1. monoclinic ZnHfNb<sub>2</sub>O<sub>8</sub> (space group P2): r²SCAN atomic volume 12 Å3/atom
2. tetragonal KRh<sub>2</sub>P<sub>2</sub> (space group I4/mmm): r²SCAN atomic volume 20 Å3/atom; vs measured: volume = 19.59 Å³/atom (diffraction)
3. triclinic CsAlTi<sub>2</sub>O<sub>6</sub> (space group P-1): r2SCAN+rVV10 atomic volume 14 Å3/atom
4. tetragonal CaY<sub>2</sub>As<sub>2</sub> (space group P4/mbm): GGA-PBE atomic volume 25 Å3/atom
5. tetragonal Mn<sub>4</sub>RuPt<sub>3</sub> (space group I4/mmm): GGA-PBE atomic volume 14 Å3/atom
6. orthorhombic Re<sub>2</sub>FeCoB<sub>2</sub> (space group Pmc2<sub>1</sub>), spin-unpolarized: r²SCAN atomic volume 10 Å3/atom
7. monoclinic Eu<sub>5</sub>Nb<sub>4</sub>O<sub>16</sub>(AsO<sub>4</sub>) (space group C2/c): r²SCAN atomic volume 13 Å3/atom
8. CsFeF6 (space group R-3): r2SCAN+U atomic volume 17 Å3/atom